Simulation summary

According to hybrid DFT (HSE06), RhNb [P4/mmm, no. 123] has a mean atomic volume of 15.4 A^3/atom. Experimentally, it has a volume of 15.38 Å³/atom (diffraction).
At the HISS level, ZrMnAg2Se4 [Fmm2, no. 42] shows a mean atomic volume of 27.5 A^3/atom.